DFT results

zincblende MnTe; PBEsol; mean atomic volume: 30.3 A^3/atom [measured: MnTe (P63/mmc): volume = 24.89 Å³/atom (diffraction)]
RhNiGe (F4̄3m); r2SCAN; mean atomic volume: 14.3 A^3/atom
Ti₃TaCo₄Si₄ (Pmm2); PET-OMat-S (machine-learned potential); mean atomic volume: 13.1 A^3/atom
Y6C2NTe3 (C2/m); PET-OMAD-S (machine-learned potential); mean atomic volume: 21.1 A^3/atom
Zr₃RhGa₅ (P6̄2m); PET-OMat-S (machine-learned potential); mean atomic volume: 17.6 A^3/atom
InAl₄PSb₄ (I4̄); PBEsol; mean atomic volume: 28.0 A^3/atom
NbIrIn (P6̄2m); r2SCAN; mean atomic volume: 17.2 A^3/atom
In₂Ga₂S₃Se₃ (C2); PBEsol; mean atomic volume: 21.6 A^3/atom
Zr2Nb2C3 (C2/m); PBEsol; mean atomic volume: 13.4 A^3/atom
Sr₂CaSe₃ (Cmcm); PBEsol; mean atomic volume: 28.5 A^3/atom
Fe4PdNi7 (P-1); PBEsol; mean atomic volume: 11.1 A^3/atom
CuAgAl₂Te₄ (I4̄); r2SCAN+D3(BJ); mean atomic volume: 28.4 A^3/atom